Computed values

Y3Mg3IrPdCu (P-6) | r²SCAN | field gradient Vzz (Ir): 23.7 ×10²¹ V/m² | field gradient's asymmetry (Ir): 0.00 | quadrupole coupling size (Ir): 469 MHz | highest NQR line (Ir): 234 MHz
zircon-type neodymium vanadate, on the r2SCAN structure | G0W0 from PBE (remark: 4f levels left out) | calculated band gap: 4.94 eV [experimental value: optical gap 3.72 eV (zircon, single crystal, 298 K, direct, from Urbach-edge fit, optical absorption)]
Ti4Co2In5 (P2/m) | r²SCAN | Neel temperature: 86 K | Curie Weiss temperature: 132 K
intermetallic Hf5Mn4Ga (P4/mmm) | r2SCAN+SOC | magnetic anisotropy constant: 1.41 MJ/m³ | magnetic anisotropy energy: 0.74 meV per magnetic atom
calcium lanthanum oxide (CaLa2O4) (Pnma), electrons | HSE06+SOC | Seebeck coefficient at 300 K (doping 1e+21 per cm³): -33 μV/K
strontium indium oxide (Sr2In2O5) (C2/m), In on the Sr site (In(Sr)), in the growth that favours it most | r2SCAN with HSE06 band edges (remark: further charges may be stable) | formation energy with Fermi level in mid gap: -0.11 eV
barium actinium iridium oxide (Ba2AcIrO6) (C2/m) | r²SCAN | field gradient Vzz (Ir): 25.6 ×10²¹ V/m² | field gradient's asymmetry (Ir): 0.03 | quadrupole coupling size (Ir): 505 MHz | highest NQR line (Ir): 253 MHz
iridium sesquisulfide (Pbcn), H at an interstitial site (H(i)) | HSE06 | transition level above valence band (+1/0): 1.17 eV | transition level below conduction band (+1/0): 0.60 eV
Mg2RhPd9 (P4/mmm) | r2SCAN+SOC | magnetic anisotropy constant: 0.047 MJ/m³ | magnetic anisotropy energy: 0.053 meV per magnetic atom
RhIrPt (P4/nmm) | r²SCAN | field gradient Vzz (Pt): 1.86 ×10²¹ V/m² | field gradient's asymmetry (Pt): 0.00
rocksalt lithium chloride | SCAN | elastic constant C33: 62.1 GPa | elastic constant C44: 27.7 GPa | elastic constant C66: 27.7 GPa [experimental value: C44 24.6 GPa (single crystal, 300 K)]
barium yttrium oxide (Pnma), holes | HSE06+SOC | highest power factor over relaxation time (900 K): 19 ×10¹⁰ W/(m K² s)
cesium silver indium chloride double perovskite (Fm-3m), on the r2SCAN+rVV10 structure | evGW0 | calculated band gap: 3.68 eV
ZnP2(001) on a trigonal SiO2(01-11) substrate | r2SCAN+rVV10 | work of separation: 0.44 J/m² | interface dipole: -0.58 eV
Fe2TiSi (Fm-3m) | GW (G0W0 from r2SCAN) | calculated band gap: 0.71 eV [experimental value: Fe2TiSi (full Heusler L2_1, Fm-3m): band gap 0.4 eV (film, 300 K, optical absorption)]
calcium bismuth titanium oxide (CaBi2TiO6) (R3) | r²SCAN | rms displacement along one axis at 298 K (Ca): 0.093 Å | rms displacement along one axis at 298 K (Bi): 0.098 Å | rms displacement along one axis at 298 K (Ti): 0.081 Å | rms displacement along one axis at 298 K (O): 0.105 Å
Ag5Au2Al (Pbam) | r²SCAN | field gradient Vzz (Au): -6.38 ×10²¹ V/m² | field gradient's asymmetry (Au): 0.13 | quadrupole coupling size (Au): 84.4 MHz | highest NQR line (Au): 42.3 MHz
zinc nickel iridium oxide (ZnNi2IrO6) (R3), 193Ir Mössbauer spectrum | r²SCAN | quadrupole splitting (Ir): 1.12 mm/s | field gradient Vzz (Ir): 7.26 ×10²¹ V/m² | field gradient's asymmetry (Ir): 0.00
magnesium chromium selenide (MgCrSe2) (P4/mmm) | r2SCAN+SOC | orbital moments (spins along c, Cr): -0.004 μB | orbital moments (spins along a, Cr): -0.003 μB
Y6IrI10 (P-1) | r2SCAN+rVV10 | field gradient Vzz (Ir): 49.0 ×10²¹ V/m² | field gradient's asymmetry (Ir): 0.05 | quadrupole coupling size (Ir): 966 MHz | highest NQR line (Ir): 483 MHz
Bi2Se2S (R-3m) | r2SCAN+SOC (remark: The undoped crystal's own electrons and holes change the coefficient by 10 μV/K or more up to 10¹⁸ per cm³ at 300 K, up to 10¹⁹ at 600 K and up to 10²⁰ at 900 K, and the second set's often at heavier doping and lower temperature too. Those values, of which some even have their sign reversed, hang on the gap, and on giving electrons and holes the same relaxation time. r2SCAN usually makes a gap too narrow. HSE06 gives these bands a gap of 0.13 eV) | undoped Seebeck coefficient (a, 900 K): -51 μV/K
HfRhPtIn (I-4m2) | r²SCAN | field gradient Vzz (Pt): -7.15 ×10²¹ V/m² | field gradient's asymmetry (Pt): 0.00
intermetallic Nb5Rh4Ir (P4/mmm) | r²SCAN | field gradient Vzz (Ir): 5.15 ×10²¹ V/m² | field gradient's asymmetry (Ir): 0.00 | quadrupole coupling size (Ir): 102 MHz | highest NQR line (Ir): 50.9 MHz
intermetallic La3Mg3Pt2In (P-62m) | r²SCAN | field gradient's asymmetry (La): 0.17 | field gradient's asymmetry (Mg): 0.25
chalcopyrite ZnSiP2 (I-42d), interstitial Si | r2SCAN with HSE06 band edges | transition level above valence band (+4/+3): 0.13 eV | transition level below conduction band (+4/+3): 1.85 eV | transition level above valence band (+3/+2): 0.27 eV | transition level below conduction band (+3/+2): 1.72 eV
intermetallic Mn2TiGa (P4/mmm), Ti 2p core level, reference: titanium, in space group 194 | r²SCAN | binding energy shift: -0.33 eV | screening part of the shift: 0.41 eV
cuprous sulfide (P4_32_12) | HSE06+SOC | undoped conductivity over relaxation time (a, 900 K): 0.00027 ×10¹⁸ per Ω m s | undoped conductivity over relaxation time (c, 900 K): 0.00027 ×10¹⁸ per Ω m s
WMo3Se4S4 (P3m1) | HSE06+SOC | undoped Seebeck coefficient (c, 600 K): 985 μV/K | undoped Seebeck coefficient (c, 900 K): 720 μV/K
β-Ga2O3 (C2/m), Zr on Ga's site next to a vacancy of O | HSE06 (remark: Zr_Ga–v_O(+3) is lower with its parts further apart) | transition level above valence band (+3/+1): 2.49 eV | transition level below conduction band (+3/+1): 1.71 eV
intermetallic Dy3Os (Pnma), 189Os Mössbauer spectrum | r²SCAN | quadrupole coupling (Os): 10.00 mm/s | field gradient Vzz (Os): 14.0 ×10²¹ V/m² | field gradient's asymmetry (Os): 0.08
intermetallic ScPdPtGa (F-43m), neutral Pt vacancy (V(Pt)), Pt-rich | r²SCAN (remark: ends as Pd on Pt's site beside a vacancy of Pd) | change of net moment: 0.0 μB
Cs4Rb2AuO (Cm) | r²SCAN | states at Fermi level: 0.39 per eV per atom | unenhanced Sommerfeld coefficient: 7.36 mJ/(mol K²)